Calculations on FeNi₄ (space group I4/m, tetragonal) with TM yield a V/N of 10.6 Å3/atom.
Calculations on La₄Se₃O₄ (space group Amm2, orthorhombic) with MACE-MPA-0 (machine-learned potential) yield a V/N of 21.1 Å3/atom. As measured, it has a volume of 21.19 Å³/atom (diffraction).
With HSE12, we obtain for InB₃P₂Sb₂ (space group C2, monoclinic) a V/N of 17.5 Å3/atom.
Calculations on CaZrSiGeO₇ (space group P1, triclinic) with DFT-r2SCAN yield a V/N of 13.0 Å3/atom.
Calculations on Ta4Ti2C3 (space group P3m1) with DFT (LDA) yield a V/N of 13.0 Å3/atom.
With r²SCAN+D3(BJ)-ATM, we obtain for Y2Si2O7 (space group P21/m) a V/N of 12.8 Å3/atom. As measured, it has a volume of 12.79 Å³/atom (diffraction).
With DFT-PBEsol, we obtain for MgTiRhIn (space group F4̄3m, cubic) a V/N of 16.4 Å3/atom.
Calculations on In₅NP₄ (space group R3m, rhombohedral) (uniaxial strain ∥ [0001]: -1.5%) with HISS yield a V/N of 22.9 Å3/atom.
With DFT-r2SCAN, we obtain for ScGeS (space group P4/nmm) a V/N of 18.2 Å3/atom.
Calculations on Ca₂ZnTe₃ (space group P6₃22, hexagonal) with DFT-r2SCAN yield a V/N of 30.0 Å3/atom.
With DFT-PBEsol, we obtain for La₂STeH₂ (space group P3̄m1, trigonal) a V/N of 19.5 Å3/atom.
Calculations on B₂PAs (space group P4̄m2, tetragonal) (at a pressure of 16 GPa) with PET-MAD-S 1.6 (machine-learned potential) yield a V/N of 11.6 Å3/atom.
Calculations on GaAl₂BP₄ (space group Pmm2, orthorhombic) (at a pressure of 3 GPa) with DFT-HSE06 yield a V/N of 17.5 Å3/atom.
Calculations on LaAg₃Si₂ (space group Cmmm, orthorhombic) with DFT-r2SCAN yield a V/N of 19.4 Å3/atom.
With PET-OMat-S (machine-learned potential), we obtain for SrPdSn₂Si (space group I4mm, tetragonal) a V/N of 24.0 Å3/atom.
Calculations on LiRh₂Ge (space group Immm, orthorhombic) with DFT-HSE06 yield a V/N of 12.4 Å3/atom.
Calculations on spinel cadmium indium oxide with DFT (LDA) yield a V/N of 13.7 Å3/atom. Experiment gives CdIn2O4 (Fd-3m) a volume of 13.75 Å³/atom (diffraction).
With rev-vdW-DF2, we obtain for rhombohedral bismuth(III) telluride (uniaxial strain ∥ [112̄0]: -3%) a V/N of 35.7 Å3/atom. In experiments on unstrained Bi2Te3 (R-3m), the volume is 33.87 Å³/atom (diffraction).
With DFT-HSE06, we obtain for CuAl2-type In₂Cu a V/N of 20.0 Å3/atom.
Calculations on Sr₂Bi₂O₇ (space group Imma, orthorhombic) (uniaxial strain ∥ [001]: -0.8%) with r²SCAN+D3(BJ)+SOC yield a V/N of 14.9 Å3/atom.
With DFT-r2SCAN, we obtain for Nb₂Ni₃Co (space group R3̄m, rhombohedral) (at a pressure of 7.5 GPa) a V/N of 12.3 Å3/atom.
With PET-OMat-S (machine-learned potential), we obtain for Ag₁₀InSn (space group C2/m, monoclinic) (-1.5% (001) biaxial strain) a V/N of 18.7 Å3/atom.
With r²SCAN+SOC, we obtain for SrPtSi₃ (space group I4mm, tetragonal) a V/N of 18.5 Å3/atom.
Calculations on MoSiC2 (space group P63mc) with DFT-r2SCAN yield a V/N of 11.6 Å3/atom.